First-principles data

formula; space group; system; functional; remark; result; experimental value
MgCoGe; P4/nmm; +1.5% (001) biaxial strain; DFT (PBEsol); -; computed band gap 0.00 eV; -
Cu3In2GaTe6; Cm; -; PBEsol+D3; doubtful: it includes the strain energy of another functional's geometry; CuGaTe2–CuInTe2 mixing energy (R3m endmembers as reference) -0.606 meV atom⁻¹; -
A15 Cr3Pt; Pm-3n; under 4.5 GPa pressure; DFT (PBEsol); -; V/N 12.1 Å3/atom; Cr3Pt (Pm-3n) at ambient pressure: volume = 13.03 Å³/atom (diffraction)
ZrHfMo; P3m1; -; HSE06 hybrid DFT; -; N(E) within ~0.2 eV of EF 0.658 states/eV per atom; -
MnFe2Zn4; R-3m; -; DFT (PBEsol); -; "stiffness matrix element C44 33.58 GPa; maximum site-projected spin moment 2.132 μ_B"; -
NiAu2Cu; Pmmm; -; DFT (PBEsol); doubtful: it relaxed to a cell whose proportions differ from the given one's by over 8%; "N(E) within ~0.2 eV of EF 0.532 states/eV per atom; mean magnitude of the group velocity on the Fermi surface 5.331 10⁵ m/s"; -
Pb2Hg2Se3Te; R3m; -; r2SCAN meta-GGA; without LO-TO splitting; highest-frequency Γ mode without LO–TO splitting 166 cm-1; -
SrSnS3; R-3c; -; r2SCAN meta-GGA; without LO-TO splitting; highest-frequency Γ mode without LO–TO splitting 349 cm-1; -
Ga2AlAsSb2; P3m1; -; DFT (PBEsol); -; wavenumber of the lowest-lying optical phonon at the Brillouin zone centre (negative if imaginary) 42.54 cm-1; -
Ta3Pb; Cmcm; -; DFT (PBEsol); -; wavenumber of the lowest-lying optical phonon at the Brillouin zone centre (negative if imaginary) 42.47 cm-1; -
magnesium boron nitride (Mg3BN3); P4/mmm; +2% (001) biaxial strain; revPBE0; -; computed minimum vertical band gap 2.054 eV; -
germanium(IV) sulfide (GeS2); Fdd2; +1.6% strain applied along the [010] axis; r2SCAN meta-GGA; -; "strain energy per atom 1.303 meV atom⁻¹; uniaxial stress σ (positive in tension) 0.882 GPa"; -
Ca2TiO4; I4/mmm; -; PBEsol+U; -; V/N 12.5 Å3/atom; -
wolframite nickel(II) tungstate; -; -; DFT-LDA; "not the ground state; doubtful: it includes the strain energy of another functional's geometry"; E_form -1.94 eV atom⁻¹; formation enthalpy = -1128 kJ/mol (298 K)
YGa2Cu3O6; C2/m; -; MACE-MPA-0 (machine-learned potential); -; E_form -1.76 eV atom⁻¹; -
Ta2Al3; Fdd2; -; DFT (PBEsol); -; computed band gap 0.00 eV; -
ordered Ga0.6In0.4Bi; I-4m2; +1.6% (100) biaxial strain; HSE12; -; V/N 35.0 Å3/atom; -
ordered GaTe0.5S0.5; P63mc; +1.6% (0001) biaxial strain; DFT-LDA; -; "strain energy per atom 3.951 meV atom⁻¹; mean in-plane stress σ∥ (positive = tensile) 1.599 GPa"; -
HfTaNiSi3; Amm2; -; r2SCAN meta-GGA; -; wavenumber of the lowest-lying optical phonon at the Brillouin zone centre (negative if imaginary) 122.6 cm-1; -
TaMoW8; P-1; -; PET-MAD-S 1.6 (machine-learned potential); -; V/N 16.1 Å3/atom; -
Mn2NiSn; F-43m; -; RPA@PBEsol; "not the ground state; doubtful: it includes the strain energy of another functional's geometry"; E_form 0.01 eV atom⁻¹; -
MgMnPt2; Pmmm; +2.25% strain applied along the [110] axis; DFT (PBEsol); doubtful; strain energy per atom 2.987 meV atom⁻¹; -
CsRbK2S2; P4mm; -; DFT (PBEsol); -; "wavenumber of the lowest-lying optical phonon at the Brillouin zone centre (negative if imaginary) 39.67 cm-1; mean electronic dielectric constant ε∞ 3.640; zero-frequency electronic refractive index (directional average) 1.908; optical birefringence (extraordinary minus ordinary) 0.052"; -
LiBiS; P21/m; -; rVV10; -; bulk modulus K 25 GPa; -
Mg2YSnN; P4/mmm; -; PET-OMat-S (machine-learned potential); -; "stiffness matrix element C44 60.32 GPa; Poisson's ratio (Voigt–Reuss–Hill average) 0.209; longitudinal sound velocity vl (polycrystalline) 5.776 km s⁻¹; transverse sound velocity vt of the polycrystalline aggregate 3.505 km s⁻¹; Debye characteristic temperature from elastic data 433.8 K"; -
FrAu2CuTe2; C2/m; -; r2SCAN meta-GGA; -; CBM effective mass 0.25 mₑ; -
LiCu2SbS4; I-42m; -; SevenNet-0 (machine-learned potential); -; V/N 20.4 Å3/atom; -
Ga2AlBAs4; P-42m; -; r2SCAN meta-GGA; -; CBM effective mass 0.22 mₑ; -
Ga5AlAs4Sb2; Pmm2; -; MACE-MPA-0 (machine-learned potential); -; bulk modulus K 56 GPa; -
Sr2MoO5; C2; at 6 GPa; DFT (PBEsol); -; wavenumber of the lowest-lying optical phonon at the Brillouin zone centre (negative if imaginary) 124.7 cm-1; -
ordered Sr0.25Ca0.75Ge; Cm; +2% [100] uniaxial strain, lateral dimensions fixed; OFR2; -; N(E) within ~0.2 eV of EF 0.385 states/eV per atom; -
InGaAl2N4; P-42m; -1% (001) biaxial strain; r2SCAN meta-GGA; -; "lattice parameter a 4.512 Å; unit cell dimension c 4.609 Å; ρ 5.212 g cm⁻³; average nearest-neighbor distance 1.938 Å; distance from indium to the closest atom in its first coordination shell 2.109 Å; distance from indium to the furthest atom in its first coordination sphere 2.109 Å"; -